TaNb2C3 [P-3m1] / MACE-MPA-0 (machine-learned potential) / mean atomic volume: 11.4 Å³ per atom
MoO$_6$W [Imma], +2.4% uniaxial strain along [001] / DFT (LDA) / mean atomic volume: 13.8 Å³ per atom
Cd$_3$In [Immm] / DFT-PBEsol / mean atomic volume: 22.6 Å³ per atom
HgS$_2$Zn [P3m1] / SevenNet-l3i5 (machine-learned potential) / second-order elastic constant C$_{44}$: 17.17 GPa / Poisson's ratio (Hill): 0.351 / isotropic aggregate V$_P$: 3.743 km/s / speed of sound (shear waves, polycrystal): 1.795 km/s / elastic Debye temperature θ$_D$: 209.8 K
delta2-molybdenum mononitride, +1.5% uniaxial strain along [1-100], other dimensions held / PW91 / DOS within ~0.2 eV of E$_F$: 0.471 states/eV per atom / average electron speed at the Fermi level: 6.869 10⁵ m/s
Li$_2$Nb$_2$O$_7$Pb [I4/mmm] / MACE-MPA-0 (machine-learned potential) (remark: without LO-TO splitting) / top zone-centre optical mode: 762 1/cm
HfNbSn2S8 [Cm] / DFT (LDA) / DOS within ~0.4 eV of E$_F$: 0.230 states/eV per atom
hcp Cu [P63/mmc], +3% biaxial strain in the (11-20) plane / DFT-PBEsol (remark: doubtful) / strain perpendicular to the (11$\bar{2}$0) plane: -1.988 %
Cu$_6$NbTaTe$_8$ [P$\bar{4}$2m] / DFT-PBEsol (remark: doubtful) / CBM effective mass: 0.96 m₀
Ge$_2$O$_6$Ti [I4/mmm] / DFT-PBEsol (remark: doubtful) / DOS within ~0.2 eV of E$_F$: 0.076 states/eV per atom
pyrite-type platinum diantimonide / optB88-vdW / mean atomic volume: 23.6 Å³ per atom; vs measured: volume = 22.28 Å³/atom (diffraction)
NaLiB2Cl8 [Amm2] / DFT-PBE (remark: doubtful: it includes the strain energy of another functional's geometry) / E$_{form}$: -1.43 eV atom⁻¹
GeN$_4$Si$_2$ [Cc], -2% uniaxial strain along [001] / GFN1-xTB (tight binding) / CBM effective mass: 0.71 m₀
GeS$_2$Sn [Pmn2$_1$], at 4 GPa / DFT (LDA) / lowest q = 0 optical phonon frequency ν$_{opt}$ (minus sign if imaginary): 56.04 1/cm
MnO$_3$Zr [R$\bar{3}$], on the lattice of MnTiO3 / PBE+U / magnetic moment: 0.00 μ_B/atom
AsOsPPb [P3m1] / DFT-PBEsol / mean atomic volume: 23.6 Å³ per atom
MoS$_4$W [P$\bar{3}$m1] / DFT-r2SCAN (remark: doubtful: it includes the strain energy of another functional's geometry) / E$_{form}$: -0.97 eV atom⁻¹
Sb2Te3 [R-3m], -1% biaxial strain in the (0001) plane / PBE+D3(BJ) / lowest q = 0 optical phonon frequency ν$_{opt}$ (minus sign if imaginary): 51.86 1/cm
CoCu [P-6m2], +1.5% biaxial strain in the (10-10) plane / DFT-PBEsol / mean atomic volume: 11.2 Å³ per atom
MgPSbZn$_2$ [P4mm] / PET-OMat-S (machine-learned potential) (remark: without LO-TO splitting) / top zone-centre optical mode: 222 1/cm
Au$_2$Ge$_2$Te$_5$ [P$\bar{3}$m1], on the lattice of Ge2Ga2Te5 / rev-vdW-DF2 (remark: doubtful) / DOS within ~0.2 eV of E$_F$: 0.497 states/eV per atom
Al2TeSe [R3m] / PBE+D3 / second-order elastic constant C$_{13}$: 10.36 GPa / second-order elastic constant C$_{33}$: 33.77 GPa / second-order elastic constant C$_{44}$: 8.30 GPa
NbNi9Zn2 [P4/mmm] / PET-OMat-S (machine-learned potential) (remark: without LO-TO splitting) / top zone-centre optical mode: 268 1/cm
gallium-I / DFT-PBEsol / DOS within ~0.2 eV of E$_F$: 0.208 states/eV per atom / ΔE relative to I$\bar{4}$3d: 6.67 meV atom⁻¹
S$_2$Se$_2$TeZn$_5$ [Imm2] / SevenNet-l3i5 (machine-learned potential) / E$_{form}$: -0.68 eV atom⁻¹
Al$_2$CuNi$_3$ [P$\bar{6}$m2] / AM05 / E$_{form}$: -0.41 eV atom⁻¹
Cd$_6$Mg$_2$S$_3$Se$_5$ [Cm], +2% biaxial strain in the (001) plane / DFT-PBE / CBM effective mass: 0.11 m₀
As$_3$Ga$_5$P$_2$ [Imm2], +2% uniaxial strain along [010] / HSE06@PBE / calculated direct gap E$_g$,dir: 1.654 eV; vs measured: unstrained GaAs0.6P0.4 (alloy, F-43m): band gap = 1.91 eV (300 K)
Hf$_3$N$_4$O$_6$Ti$_3$ [Cm] / DFT-r2SCAN / orientationally averaged effective hole mass (harmonic average): 1.509 m₀
S$_4$TaW [P$\bar{6}$m2] / PBE+D3(BJ) / unit-cell edge length a: 3.228 Å / c lattice constant: 12.02 Å / density: 7.546 g/cm³ / mean nearest-neighbor separation: 2.437 Å
LiO$_6$RbTa$_2$ [Pmm2], -1% uniaxial strain along [100] / optB88-vdW (remark: doubtful) / orientationally averaged effective hole mass (harmonic average): 1.709 m₀
fluorite-type purple plague, -1.5% uniaxial strain along [001] / DFT-PBE (remark: without LO-TO splitting) / top zone-centre optical mode: 271 1/cm